ScMnPt2 (I4/mmm), on the lattice of TiMnPt2 / SevenNet-l3i5 (machine-learned potential) (remark: without LO-TO splitting) / highest zone-center phonon 243 cm⁻¹
ordered InP0.5Sb0.5 (Pmc2_1) / HSE06 / volume 30.0 Å³ per atom
Zn4SSe2Te (P-4m2) / Stillinger-Weber (force field) / volume 23.6 Å³ per atom
zinc titanium oxide (ZnTiO3) (Cmc2_1) / SCAN+rVV10 / calculated band gap 2.80 eV; vs experimental value: ZnTiO3 (R-3): band gap = 3.1 eV
IrCuAl2 intermetallic (Fm-3m) / WC / density of states within about 0.2 eV of the Fermi level 0.359 states/eV per atom / mean Fermi velocity 8.225 10⁵ m/s
magnesium cadmium zinc telluride (Mg2Cd2ZnTe5) (R3m) / HSE06 / calculated smallest direct gap 1.967 eV
SnZn2GeP4 (I-4), under +1.2% shear between [100] and [001] / r2SCAN / calculated band gap 1.34 eV
Ga5PAs4 (I-4) / PBEsol / elastic constant C13 51.33 GPa / elastic constant C33 114.5 GPa / elastic constant C44 57.35 GPa / Poisson's ratio (Hill average) 0.242 / Vickers hardness (empirical estimate) 6.814 GPa / longitudinal speed of sound in a polycrystal 5.096 km/s
NbTl2IO6 (R3m) / PBEsol / static dielectric constant 23.3
Mn5Ga intermetallic (Cmmm) / PBEsol / lattice constant a 3.817 Å / lattice constant b 9.154 Å / lattice constant c 3.816 Å / density 8.578 g/cm³ / mean distance to the nearest neighbour 2.384 Å
AlPSiSe (P3m1) / rev-vdW-DF2 (remark: without LO-TO splitting) / highest zone-center phonon 502 cm⁻¹
Y2Cu2GeSn (P-6m2), on the lattice of La2Cu2GeSn / SevenNet-l3i5 (machine-learned potential) (remark: without LO-TO splitting) / highest zone-center phonon 190 cm⁻¹
scandium indium nitride (ScIn2N3) (P-3m1) / PET-OMat-S+D3(BJ) (machine-learned potential) / shear modulus (Hill average) 104.0 GPa / Young's modulus (Hill average) 261.9 GPa / elastic constant C11 343.4 GPa / elastic constant C12 112.3 GPa / elastic constant C13 98.03 GPa / elastic constant C33 331.1 GPa
lithium oxide (LiO) (P4_2/mnm), pressurized to 20 GPa / HSE06 / volume 7.2 Å³ per atom; vs experimental value: LiO (P63/mmc) at ambient pressure: volume = 8.47 Å³/atom (diffraction)
MgGe3S2Se2 (R-3m) / r2SCAN+SOC / volume 20.6 Å³ per atom
SrInBi (P3m1) / r2SCAN / calculated smallest direct gap 0.638 eV
LaCuPdIn intermetallic (R3m), at the lattice parameters of LaPtPdIn / PBEsol / phonon-limited resistivity at 300 K 41.4 μΩ cm
NaCuC2 (P4/mmm), +2% biaxial strain in the (110) plane / PBEsol / lowest optical phonon at the zone centre (negative if imaginary) 92.51 cm⁻¹
ZrHfS2Se2 (P1) / evGW0@r2SCAN / calculated band gap 1.55 eV
WSTe (R3m), pressurized to 1.5 GPa / PBEsol on HSE06 bands with spin–orbit coupling / electron mobility at 300 K (mean over directions) 406.0 cm²/(V s) / electron mobility at 300 K (in the basal plane) 426.8 cm²/(V s) / electron mobility at 300 K (along c) 364.4 cm²/(V s) / hole mobility at 300 K (mean over directions) 196.8 cm²/(V s) / hole mobility at 300 K (in the basal plane) 244.3 cm²/(V s) / hole mobility at 300 K (along c) 101.8 cm²/(V s)
potassium sodium gold fluoride (K2NaAuF6) (Fm-3m) / PBEsol (remark: doubtful: a missing or small moment may come from starting with too little spin, or none) / formation energy -2.02 eV per atom
MgZrGa2 (P4/mmm) / SOGGA / elastic constant C13 63.16 GPa / elastic constant C33 188.3 GPa / elastic constant C44 72.45 GPa / Poisson's ratio (Hill average) 0.215 / longitudinal speed of sound in a polycrystal 5.526 km/s / transverse speed of sound in a polycrystal 3.328 km/s
MoZr2Se3Te3 (Cm) / rVV10 (remark: not the ground state) / volume 27.7 Å³ per atom
Cs3Au2I (Immm), on the lattice of Cs3Au2Br / HSE06 / mean distance to the nearest neighbour 3.666 Å / mean distance from the I site to its 6 nearest neighbours 3.774 Å
ScGaAl2N4 (Cmmm), at 16 GPa / HSE06 / calculated band gap 3.46 eV
Zr5Nb3Pd2 intermetallic (Amm2) / vdW-DF3-opt2 / formation energy -0.14 eV per atom
palladium tin telluride (PdSnTe2) (R-3m) / PET-OMAD-S (machine-learned potential) / elastic constant C44 49.14 GPa / Poisson's ratio (Hill average) 0.324 / longitudinal speed of sound in a polycrystal 3.588 km/s / transverse speed of sound in a polycrystal 1.833 km/s / elastic Debye temperature 209.3 K
ScHfZnGa intermetallic (P4mm) / MS0 / density of states within about 0.2 eV of the Fermi level 0.361 states/eV per atom / mean Fermi velocity 3.217 10⁵ m/s
K2Tl3InBr6 (C2) / PBEsol / volume 35.1 Å³ per atom
Cs2IrClBr5 (I4mm) / PET-OMat-S (machine-learned potential) / elastic constant C44 6.08 GPa / Poisson's ratio (Hill average) 0.260 / longitudinal speed of sound in a polycrystal 1.806 km/s / transverse speed of sound in a polycrystal 1.028 km/s / elastic Debye temperature 102.8 K
MgPt2Al intermetallic (P4/mmm) / r2SCAN / density of states within about 0.2 eV of the Fermi level 0.233 states/eV per atom / shear modulus (Hill average) 76.13 GPa / Young's modulus (Hill average) 199.6 GPa / elastic constant C11 262.6 GPa / elastic constant C12 123.3 GPa / elastic constant C13 145.7 GPa
Li2MgIn intermetallic (Fm-3m) / LAK / density of states within about 0.2 eV of the Fermi level 0.285 states/eV per atom / mean Fermi velocity 10.86 10⁵ m/s